Computed values

PBE run on wurtzite InSb in P63mc (remark: doubtful) finished: Voigt–Reuss–Hill shear modulus = 17.92 GPa, VRH Young's modulus = 46.20 GPa, C11 = 61.65 GPa, C12 = 28.47 GPa, C13 = 18.05 GPa, C33 = 75.82 GPa; vs expt.: InSb (F-43m): shear modulus = 23 GPa (isotropic average); InSb (zincblende, F-43m): Young's modulus = 61.9 GPa (isotropic polycrystal average)
HSE06 run on magnesium manganese fluoride MgMnF4 in Cmmm, +2% uniaxial deformation along [010] finished: total magnetic moment per atom = 0.83 μ_B/atom
PBE+D3(BJ) run on β-ZrNI, (0001) plane strained biaxially by -0.5% finished: CBM effective mass = 0.88 m_0
PET-OMat-S (machine-learned potential) run on LiGaSe2 in I-42d finished: C44 = 26.74 GPa, Poisson's ratio (Hill) = 0.278, speed of sound (longitudinal, polycrystalline) = 3.855 km s⁻¹, transverse wave speed cT in a polycrystalline solid = 2.138 km s⁻¹, θD from elastic constants = 245.7 K
PBE+D3(BJ) run on tin magnesium oxide SnMgO2 in P21/m, (001) plane strained biaxially by -1.5% finished: theoretical band gap = 1.59 eV
rev-vdW-DF2 run on niobium rhenium telluride NbReTe4 in P-6m2 finished: volume = 25.9 Å³ per atom
rev-vdW-DF2 run on BAs in P63/mmc, (0001) plane strained biaxially by +1% finished: lowest optical-branch frequency at the BZ center (negative for an imaginary mode) = 26.79 cm⁻¹
PBE run on LaAgOSe in P3m1 finished: lowest optical-branch frequency at the BZ center (negative for an imaginary mode) = 43.18 cm⁻¹
PET-MAD-S 1.6 (machine-learned potential) run on ordered Cd0.375Hg0.625S in P3m1 finished: lowest optical-branch frequency at the BZ center (negative for an imaginary mode) = 13.19 cm⁻¹
LDA run on ordered W0.5Mo0.5Se2, sheet, both in-plane lattice constants changed by +3% finished: VBM depth below vacuum = 5.49 eV
AM05 run on KGeI2Br in P4/mmm finished: C33 = 51.39 GPa, C44 = 7.81 GPa, Poisson's ratio (Hill) = 0.269, speed of sound (longitudinal, polycrystalline) = 3.092 km s⁻¹, transverse wave speed cT in a polycrystalline solid = 1.739 km s⁻¹, θD from elastic constants = 171.5 K
rev-vdW-DF2 run on cubic K3Bi, +1% uniaxial deformation along [110] finished: strain energy = 0.197 meV atom⁻¹, tension-positive uniaxial stress = 0.149 GPa
PBEsol run on NaCl-type NaI (remark: without LO-TO splitting) finished: ω_max(Γ) = 120 cm⁻¹; vs expt.: NaI (Fm-3m): highest zone-centre phonon = 115 cm⁻¹ (film, far-infrared transmission)
LAK run on ordered Hf0.75Zr0.25O2 in P2/m (remark: doubtful) finished: CBM effective mass = 1.03 m_0
PET-OMAD-S (machine-learned potential) run on ordered Hf0.4Ti0.6N in R-3m, +1% uniaxial deformation along [0001] finished: strain energy = 0.946 meV atom⁻¹, tension-positive uniaxial stress = 2.991 GPa
PET-MAD-S 1.6 (machine-learned potential) run on NbN in Fm-3m (remark: without LO-TO splitting) finished: ω_max(Γ) = 374 cm⁻¹
PBE0@PBE run on ZnWO4 in P2/c, +2% biaxial strain in the (100) plane, other dimensions held finished: theoretical smallest valence-to-conduction band gap at the same k-point = 5.316 eV
PBE+U run on potassium chromium fluoride KCrF4 in Fd-3m finished: formation energy = -2.73 eV per atom
LDA run on WSeTe, sheet finished: electron affinity = 3.80 eV
HSEsol run on CdIn2Se4 in C2 finished: theoretical band gap = 1.69 eV; vs expt.: CdIn2Se4 (phase not stated): band gap = 1.55 eV (298 K)
PET-OMAD-S+D3(BJ) (machine-learned potential) run on ordered W0.5Mo0.5SSe in P-6m2 finished: C44 = 28.07 GPa
PBEsol run on SnGeSiS6 in P2 finished: crystallographic density Dx = 2.544 g/cc, mean NN distance = 2.198 Å, a-axis lattice constant = 6.433 Å, lattice parameter b = 7.250 Å, lattice constant c = 6.556 Å, conventional unit-cell parameter β = 118.5 deg
MACE-MPA-0+D3(BJ) (machine-learned potential) run on half-Heusler LuNiBi in F-43m (remark: without LO-TO splitting) finished: ω_max(Γ) = 168 cm⁻¹
r²SCAN run on WSSe, sheet, both in-plane lattice constants changed by -1% (remark: doubtful) finished: CBM effective mass = 0.34 m_0